Simulation summary

Rb2KNbO8 (I-42m) was studied in GW (G₀W₀@PBE), where its calculated electronic band gap equals 5.64 eV. R8 Si (R-3) was studied in DFT-PBEsol, where its lowest optical-branch frequency at the BZ center (negative for an imaginary mode) equals 116.3 cm-1. Pb2BiTaO6 (Pmm2) was studied in DFT-PBE, where its calculated electronic band gap equals 1.40 eV. Within rev-vdW-DF2, ordered GeS0.25Se0.75 (Pm) (uniaxial strain ε = +1% along [010]) is found to have a cell length a of 4.327 Å, a b lattice parameter of 3.882 Å, a c lattice constant of 10.94 Å, a mass per unit volume of 5.054 g cm⁻³, an average nearest-neighbor distance ⟨dNN⟩ of 2.539 Å and a minimum first-shell distance around S of 2.428 Å. Within DFT-r2SCAN, HfTi2Nb2N5 (R3m) (-3% uniaxial strain along [11-20]) is found to have an electronic density of states near the Fermi level (within about 0.2 eV) of 0.371 states/eV per atom, an E_strain of 12.42 meV per atom and a σ (uniaxial, tension positive) of -12.23 GPa. Within DFT-PBEsol, TaSbO5 (I4mm) (at 5 GPa) is found to have a cell length a of 5.260 Å, a c lattice constant of 8.954 Å, a mass per unit volume of 5.130 g cm⁻³, an average nearest-neighbor distance ⟨dNN⟩ of 1.872 Å, a minimum first-shell distance around O of 1.829 Å and a maximum distance from O to its first-shell neighbors of 1.907 Å. Within RPBE+D3, CdLiBi (P4/nmm) is found to have a ΔEf of -0.29 eV atom⁻¹. ordered WGe0.5Si1.5 (Amm2) (uniaxial strain ε = +2% along [100]) was studied in MACE-MPA-0 (machine-learned potential), where its mean atomic volume equals 14.1 Å3/atom. A 2D slab of Bi2Te2Se (biaxially strained in plane by -0.8%) was studied in PBE0@PBE (remark: doubtful: the k-points may have missed a band edge, or a crossing of bands), where its calculated electronic band gap equals 1.96 eV. Pb2SnTiO6 (P4/mmm) was studied in PBE+rVV10L+U, where its calculated electronic band gap equals 2.24 eV. B3 MgO was studied in GW (G₀W₀@PBE), where its calculated direct gap Eg,dir equals 5.758 eV. Experiment gives MgO (Fm-3m) a band gap of 7.8 eV (direct). Within DFT (LDA), YScAs2 (P4/mmm) is found to have a ΔEf of -1.54 eV atom⁻¹. Within rSCAN, Li2AuAgSn2 (P-6m2) (under biaxial strain of +2% in the (0001) plane, other dimensions fixed) is found to have an electronic density of states near the Fermi level (within about 0.2 eV) of 0.264 states/eV per atom. Within TPSS, wurtzite ZnS (P63mc) is found to have a mean atomic volume of 20.0 Å3/atom. When it is measured, the volume is 19.81 Å³/atom (diffraction). Within LAK, NaSbTe2 (P3m1) (remark: doubtful; without LO-TO splitting) is found to have a top zone-centre optical mode of 186 cm-1. Within DFT-r2SCAN, Li5Ag3MnO6 (Cc) is found to have a magnetic moment per atom of 0.20 μB per atom. ZrSi5N8 (Pm) (-1.6% (100) biaxial strain) was studied in WC, where its calculated direct gap Eg,dir equals 2.507 eV. Pt7Cu (Fm-3m) was studied in EAM (force field), where its compression modulus equals 280 GPa. Within PBEsol+D3, rhombohedral perovskite LaAlO3 (remark: doubtful: it includes the strain energy of another functional's geometry) is found to have a ΔEf of -3.65 eV atom⁻¹. As measured, it has a formation enthalpy of -3588 kJ/mol for La2Al2O6 (298 K). Si5C3 (P-43m) was studied in DFT (LDA), where its Hill shear modulus equals 127.6 GPa, its aggregate Young's modulus Y (VRH) equals 307.0 GPa, its C11 equals 298.7 GPa, its C12 equals 108.8 GPa and its C44 equals 155.6 GPa. Within PET-OMat-S (machine-learned potential), ordered Sc0.5Ga0.5N (R-3m) is found to have a ΔEf of -0.97 eV atom⁻¹. Within DFT (LDA), CsLuScCAs (P42mc) (remark: doubtful: it includes the strain energy of another functional's geometry) is found to have an E − E(P4mm ordering) of -2.612 meV per atom. Within SevenNet-0+D3(BJ) (machine-learned potential), GaScO3 (C2/m) (remark: without LO-TO splitting) is found to have a top zone-centre optical mode of 704 cm-1. PbF2 (Fm-3m) (at 2.5 GPa) was studied in DFT-PBEsol, where its calculated direct gap Eg,dir equals 4.461 eV. Measurements on PbF2 (Fm-3m) at ambient pressure find a band gap of 5.84 eV (298 K, reflectance). GdCoNi4 (Cmmm) (uniaxial strain ε = +1.5% along [100]) was studied in r2SCAN+rVV10, where its magnetic moment per atom equals 1.73 μB per atom. Cr2Fe2C (P4/mmm) (uniaxial strain ε = -1% along [001]) was studied in DFT (LDA) (remark: doubtful), where its calculated electronic band gap equals 0.00 eV. ZrRuP (Pnma) (uniaxial strain ε = -0.5% along [001]) was studied in DFT-PBEsol, where its electronic density of states near the Fermi level (within about 0.4 eV) equals 0.542 states/eV per atom, its E_strain equals 0.316 meV per atom and its σ (uniaxial, tension positive) equals -1.491 GPa. Within DFT-PBE, InNiSb2 (P-4m2) is found to have a calculated electronic band gap of 0.00 eV. Within DFT-PBE, Sc2O2S (I4/mmm) is found to have a mean atomic volume of 14.2 Å3/atom. When Sc2O2S (P63/mmc) is measured, the volume is 13.43 Å³/atom (diffraction). ordered GaTe0.5Se0.5 (R3m) (-2.25% (0001) biaxial strain) was studied in PBE+D3(BJ) (remark: without LO-TO splitting), where its top zone-centre optical mode equals 296 cm-1. L12 LaPb3 (Pm-3m) (+2% (001) biaxial strain) was studied in r2SCAN+SOC (remark: doubtful), where its Fermi velocity averaged over the Fermi surface equals 4.331 10⁵ m/s. Within SCAN, SnSi2C3 (I-4m2) (+2.4% (001) biaxial strain) is found to have an effective mass of electrons of 0.29 m0.